compound	symmetry	case	lab value	functional	remark	result
zinc-blende gallium nitride	F-43m	(110)-plane biaxial strain: +2.4%, cell clamped out of plane	-	GGA-PBE	-	lowest Γ-point phonon frequency excluding acoustic modes (imaginary reported as negative) 478.1 cm-1
pyrochlore Lu2Mn2O7	-	-	-	SevenNet-l3i5 (machine-learned potential)	-	atomic volume 11.0 Å3/atom
Co1 Si1 V1	F-43m	-	-	GGA-PBEsol	-	directionally averaged hole effective mass (harmonic mean) 0.670 m₀
PtPdSi2	P21/m	-1% uniaxial strain along [100]	-	PET-OMat-S (machine-learned potential)	-	atomic volume 15.2 Å3/atom
fcc thorium	-	I4/mmm symmetry prior to optimization	-	r²SCAN	doubtful	structural energy difference ΔE relative to the fcc phase -12.69 meV atom⁻¹
wurtzite gallium arsenide	-	-0.75% strain applied along the [0001] axis	unstrained GaAs (F-43m): band gap = 1.35 eV (direct)	HSE06@PBE	-	calculated minimum direct energy gap 1.198 eV
Mg1 O4 Zn3	P3m1	-0.8% strain applied along the [1-100] axis	-	LDA	-	directionally averaged hole effective mass (harmonic mean) 0.666 m₀; elastic strain energy 0.314 meV atom⁻¹; uniaxial stress (tension positive) -0.993 GPa
Co1 F7 Li4	F-43m	-	-	SevenNet-0 (machine-learned potential)	-	atomic volume 12.4 Å3/atom
Co2 Nb1	P63/mmc	-	Co2 Nb1 (Fd-3m): formation enthalpy = -13.7 kcal/mol (298 K)	r²SCAN	doubtful: it includes the strain energy of another functional's geometry	ΔE_f -0.05 eV/atom
zinc-blende germanium carbide	-	-	-	GFN1-xTB (tight binding)	-	energy relative to the P3m1 phase -4.39 meV atom⁻¹
NbN	Fm-3m	on the lattice of ZrN	unstrained NbN (Fm-3m): shear modulus = 165 GPa (Voigt average of elastic constants measured by neutron scattering), C11 = 608 GPa (295 K, neutron scattering), C12 = 134 GPa (295 K, neutron scattering); unstrained NbN (cubic, Fm-3m): Young's modulus = 360 GPa (298 K)	LDA	-	average DOS within approximately ±0.2 eV of the Fermi level 0.515 states/eV per atom; average v_F 7.915 10⁵ m/s; polycrystalline shear modulus in the Voigt-Reuss-Hill approximation 98.41 GPa; Young's modulus E in the Hill approximation 254.0 GPa; elastic modulus C11 408.4 GPa; elastic modulus C12 98.70 GPa
As1 Ge2 Sb1 Te5	P3m1	-	-	rev-vdW-DF2	-	unit-cell parameter a 4.213 Å; unit-cell edge length c 16.89 Å; ρ_calc 6.268 g/cm³; mean nearest-neighbour (NN) spacing 2.957 Å; shortest Ge–neighbor distance in the first coordination shell 2.962 Å; longest center-to-vertex distance in the Ge coordination polyhedron 3.011 Å
Al2 C3 Zr5	R-3m	-3% strain applied along the [11-20] axis	-	PET-OMAD-S (machine-learned potential)	-	atomic volume 15.9 Å3/atom
C1 S2 Zr2	I4/mmm	-	-	LDA	-	ΔE_f -0.93 eV/atom
InGa2AlO6	R3	-1.5% uniaxial strain along [1-100]	-	HSE06@PBE	-	calculated E_g 3.99 eV
CoAu2AgSn4	P2/m	-	-	GGA-PBEsol	-	atomic volume 20.6 Å3/atom
vacancy-ordered double perovskite potassium hexabromoplatinate(IV)	Fm-3m	under 2 GPa	-	HSE	-	calculated minimum direct energy gap 1.903 eV
AlMoCo6	P-6m2	-	-	revPBE	-	net magnetization 0.62 μB/atom
3C-silicon carbide	F-43m	-	-	Tersoff (force field)	-	energy relative to the P63mc phase 0.00 meV atom⁻¹
stannite CuZn2InSe4	-	-	-	PET-MAD-S 1.6+D3(BJ) (machine-learned potential)	without LO-TO splitting	highest-frequency Γ mode without LO–TO splitting 221 cm-1
Cl3 I3 Rb2 Sr2	Pmmm	-	-	rev-vdW-DF2	-	calculated minimum direct energy gap 3.480 eV
KH2PO3Te	Cm	+2.4% uniaxial strain along [010], other dimensions held	-	SCAN	doubtful	directionally averaged hole effective mass (harmonic mean) 1.654 m₀
4H-Ge	P63/mmc	+2.25% shear strain between [1-100] and [0001]	-	GGA-PBEsol	-	calculated E_g 0.00 eV
magnesium silicide	Fm-3m	-	band gap = 0.77 eV (extrapolated to 0 K)	HSE	-	calculated E_g 0.57 eV